[LDA] orthorhombic Hg2Cd2SeSTe2 [Pmm2]: unit cell dimension a = 4.382 Å, b lattice parameter = 17.55 Å, c-axis length = 6.153 Å, ρ = 6.963 g cm⁻³, ⟨d_NN⟩ = 2.627 Å, smallest first-neighbour distance of mercury = 2.583 Å
[PBEsol] hexagonal Mn3Ni3AsP2 [P-6], +2.4% biaxial strain in the (0001) plane: unit cell dimension a = 6.025 Å, c-axis length = 3.331 Å, ρ = 7.577 g cm⁻³, ⟨d_NN⟩ = 2.309 Å, smallest first-neighbour distance of arsenic = 2.296 Å, maximum distance from As to its first-shell neighbors = 2.296 Å
[PBEsol] HfWO5 [Cm], -0.5% biaxial strain in the (100) plane: unit cell dimension a = 13.27 Å, b lattice parameter = 3.816 Å, c-axis length = 3.884 Å, ρ = 7.473 g cm⁻³, ⟨d_NN⟩ = 1.890 Å, smallest first-neighbour distance of tungsten = 1.783 Å
[PBE+U] orthorhombic K2FeSn2O6 [C222_1]: unit cell dimension a = 6.956 Å, b lattice parameter = 10.93 Å, c-axis length = 11.40 Å
[PBE] tetragonal InGaPAs [P-4m2]: unit cell dimension a = 4.127 Å, c-axis length = 11.75 Å, ρ = 4.821 g cm⁻³, ⟨d_NN⟩ = 2.502 Å
[PBEsol] TiTa6 [R-3], +1.5% biaxial strain in the (0001) plane: unit cell dimension a = 12.44 Å, c-axis length = 2.775 Å, ρ = 15.18 g cm⁻³, ⟨d_NN⟩ = 2.775 Å, smallest first-neighbour distance of tantalum = 2.775 Å, maximum distance from Ta to its first-shell neighbors = 2.885 Å
[r2SCAN] trigonal AgAuCuSn [P3m1], -2% biaxial strain in the (0001) plane: unit cell dimension a = 4.137 Å, c-axis length = 5.211 Å, ρ = 10.47 g cm⁻³, ⟨d_NN⟩ = 2.604 Å, smallest first-neighbour distance of silver = 2.623 Å, maximum distance from Ag to its first-shell neighbors = 2.819 Å
[PBEsol] FeCoB2 [Pmn21], +1% biaxial strain in the (001) plane: unit cell dimension a = 3.017 Å, b lattice parameter = 5.294 Å, c-axis length = 3.900 Å, ρ = 7.271 g cm⁻³, ⟨d_NN⟩ = 1.955 Å, smallest first-neighbour distance of boron = 1.821 Å
[PBE] NbZr2O6 [P-3m1]: unit cell dimension a = 3.592 Å, c-axis length = 8.795 Å, ρ = 6.274 g cm⁻³, ⟨d_NN⟩ = 2.183 Å
[PBE+D3(BJ)] monoclinic Ag2H2PCl [Pm]: unit cell dimension a = 3.761 Å, b lattice parameter = 4.585 Å, c-axis length = 6.239 Å, ρ = 4.481 g cm⁻³, ⟨d_NN⟩ = 1.679 Å, lattice angle β of the conventional cell = 101.8 °
[r2SCAN+D3(BJ)] trigonal In8TeS3Se4 [P3m1], -1% uniaxial strain along [1-100]: unit cell dimension a = 3.978 Å, c-axis length = 33.66 Å, ρ = 5.215 g cm⁻³, ⟨d_NN⟩ = 2.619 Å, smallest first-neighbour distance of selenium = 2.633 Å, maximum distance from Se to its first-shell neighbors = 2.640 Å
[PBEsol] monoclinic OsSbSe [P2_1/c], +2.4% biaxial strain in the (001) plane: unit cell dimension a = 6.522 Å, b lattice parameter = 6.446 Å, c-axis length = 6.373 Å, ρ = 10.60 g cm⁻³, ⟨d_NN⟩ = 2.528 Å, smallest first-neighbour distance of selenium = 2.468 Å; vs observed: unstrained OsSbSe (arsenopyrite type, P21/c): density = 10.89 g/cm³ (298 K, X-ray density)
[PBEsol] cubic SrCaHf2O6 [Fm-3m]: unit cell dimension a = 8.159 Å, ρ = 7.102 g cm⁻³, ⟨d_NN⟩ = 2.209 Å
[PBEsol] monoclinic Ga2Al3As5 [C2]: unit cell dimension a = 12.68 Å, b lattice parameter = 5.669 Å, c-axis length = 8.963 Å, ρ = 4.338 g cm⁻³, ⟨d_NN⟩ = 2.454 Å, lattice angle β of the conventional cell = 135.0 °
[PBE+D3(BJ)] TiMoS2Se2 [P3m1], +0.5% uniaxial strain along [11-20]: unit cell dimension a = 3.288 Å, c-axis length = 24.34 Å, ρ = 5.316 g cm⁻³, ⟨d_NN⟩ = 2.463 Å, smallest first-neighbour distance of sulfur = 2.394 Å, maximum distance from S to its first-shell neighbors = 2.427 Å
[PBEsol] orthorhombic lanthanum niobate [Cmmm], at 1.5 GPa: unit cell dimension a = 7.196 Å, b lattice parameter = 7.343 Å, c-axis length = 3.267 Å, ρ = 5.692 g cm⁻³, ⟨d_NN⟩ = 2.040 Å, average La-site bond length (6 nearest neighbors) = 2.362 Å; vs observed: LaNbO4 (monoclinic, C2/c) at ambient pressure: density = 5.906 g/cm³ (powder, X-ray density, XRD unit cell)
[rev-vdW-DF2] tetragonal GeSnO2 [P4/nmm], at 2 GPa: unit cell dimension a = 3.708 Å, c-axis length = 8.911 Å, ρ = 6.053 g cm⁻³, ⟨d_NN⟩ = 2.132 Å, smallest first-neighbour distance of oxygen = 2.107 Å, maximum distance from O to its first-shell neighbors = 2.208 Å
[r2SCAN] monoclinic niobium diantimonide [C2/m], -2.4% biaxial strain in the (010) plane: unit cell dimension a = 10.04 Å, b lattice parameter = 3.747 Å, c-axis length = 8.195 Å, ρ = 8.378 g cm⁻³, ⟨d_NN⟩ = 2.832 Å, smallest first-neighbour distance of antimony = 2.759 Å; vs observed: NbSb2 (C2/m): a = 10.237, b = 3.631, c = 8.331 Å (polycrystal, 295 K, X-ray diffraction, on the paper's own axes); unstrained NbSb2 (monoclinic, C2/m): density = 8.22 g/cm³
[PBE+D3(BJ)] orthorhombic NbW2MoSe8 [Pmm2]: unit cell dimension a = 3.317 Å, b lattice parameter = 12.64 Å, c-axis length = 5.747 Å, ρ = 8.190 g cm⁻³, ⟨d_NN⟩ = 2.540 Å, smallest first-neighbour distance of molybdenum = 2.536 Å
[PBEsol] Li4AgF5 [C2/m]: unit cell dimension a = 9.560 Å, b lattice parameter = 2.834 Å, c-axis length = 8.001 Å, ρ = 3.931 g cm⁻³, ⟨d_NN⟩ = 1.996 Å, lattice angle β of the conventional cell = 116.0 °
[LDA] Mg2SnGeO6 [R3]: unit cell dimension a = 5.087 Å, c-axis length = 13.69 Å, ρ = 5.455 g cm⁻³, ⟨d_NN⟩ = 1.941 Å, smallest first-neighbour distance of oxygen = 1.866 Å, maximum distance from O to its first-shell neighbors = 2.174 Å
[r2SCAN] trigonal HfZrMo4N6 [P312], -1% biaxial strain in the (0001) plane: unit cell dimension a = 5.008 Å, c-axis length = 5.780 Å, ρ = 9.754 g cm⁻³, ⟨d_NN⟩ = 2.189 Å, smallest first-neighbour distance of zirconium = 2.248 Å, maximum distance from Zr to its first-shell neighbors = 2.248 Å
[r2SCAN] orthorhombic yttrium niobate [Cmmm]: unit cell dimension a = 6.909 Å, b lattice parameter = 7.121 Å, c-axis length = 3.233 Å, ρ = 5.133 g cm⁻³, ⟨d_NN⟩ = 2.023 Å, smallest first-neighbour distance of niobium = 1.939 Å; vs observed: YNbO4 (C2/c): density = 5.52 g/cm³
[PBEsol] orthorhombic GeSi3O8 [Cmmm]: unit cell dimension a = 5.987 Å, b lattice parameter = 6.033 Å, c-axis length = 5.474 Å, ρ = 4.785 g cm⁻³, ⟨d_NN⟩ = 1.783 Å, smallest first-neighbour distance of silicon = 1.765 Å
[r2SCAN+D3(BJ)] GeGa2Te4 [R-3m], at 3 GPa: unit cell dimension a = 3.871 Å, c-axis length = 40.63 Å, ρ = 6.827 g cm⁻³, ⟨d_NN⟩ = 2.728 Å, smallest first-neighbour distance of germanium = 2.799 Å, maximum distance from Ge to its first-shell neighbors = 2.799 Å
[PBEsol] orthorhombic magnesium chromate [Cmcm], -2% uniaxial strain along [001]: unit cell dimension a = 5.500 Å, b lattice parameter = 8.354 Å, c-axis length = 6.234 Å, ρ = 3.254 g cm⁻³, ⟨d_NN⟩ = 1.714 Å, smallest first-neighbour distance of magnesium = 2.075 Å; vs observed: MgCrO4 (Cmcm): a = 5.497, b = 8.368, c = 6.147 Å (diffraction, on the paper's own axes)
[PBE] rhombohedral LuGa2AlO6 [R3], R3 order with 46% unlike pairs: unit cell dimension a = 5.168 Å, c-axis length = 13.58 Å, ρ = 6.939 g cm⁻³, ⟨d_NN⟩ = 1.954 Å
[PBEsol] Hf2NbVO8 [Cmm2]: unit cell dimension a = 6.676 Å, b lattice parameter = 6.717 Å, c-axis length = 6.210 Å, ρ = 7.499 g cm⁻³, ⟨d_NN⟩ = 1.997 Å, smallest first-neighbour distance of oxygen = 1.939 Å
[PBEsol] Al2AsSb [Pmn21], -4.5% uniaxial strain along [010]: unit cell dimension a = 4.197 Å, b lattice parameter = 8.021 Å, c-axis length = 6.022 Å, ρ = 4.105 g cm⁻³, ⟨d_NN⟩ = 2.485 Å, smallest first-neighbour distance of antimony = 2.621 Å
[PBE] orthorhombic calcium carbonate [Pnma]: unit cell dimension a = 6.668 Å, b lattice parameter = 8.522 Å, c-axis length = 4.543 Å, ρ = 2.575 g cm⁻³, ⟨d_NN⟩ = 1.515 Å, smallest first-neighbour distance of calcium = 2.384 Å; vs observed: a = 4.96, b = 7.964, c = 5.742 Å (aragonite, single crystal, 300 K, Pmcn setting, single-crystal XRD, on the paper's own axes), density = 2.93 g/cm³ (aragonite, mineral specific gravity)
[PBEsol] millerite (NiS) [R3m], -1% biaxial strain in the (0001) plane: unit cell dimension a = 9.320 Å, c-axis length = 3.117 Å, ρ = 5.784 g cm⁻³, ⟨d_NN⟩ = 2.191 Å, smallest first-neighbour distance of nickel = 2.191 Å, maximum distance from Ni to its first-shell neighbors = 2.470 Å; vs observed: unstrained NiS (millerite, R3m): a = 9.616, c = 3.152 Å (298 K, X-ray diffraction); unstrained NiS (rhombohedral, R3m): density = 5.374 g/cm³ (calculated from X-ray cell)
[PBEsol] monoclinic ZrTi3O8 [Cm], +2% biaxial strain in the (010) plane: unit cell dimension a = 10.76 Å, b lattice parameter = 3.774 Å, c-axis length = 7.802 Å, ρ = 4.069 g cm⁻³, ⟨d_NN⟩ = 1.925 Å, smallest first-neighbour distance of titanium = 1.867 Å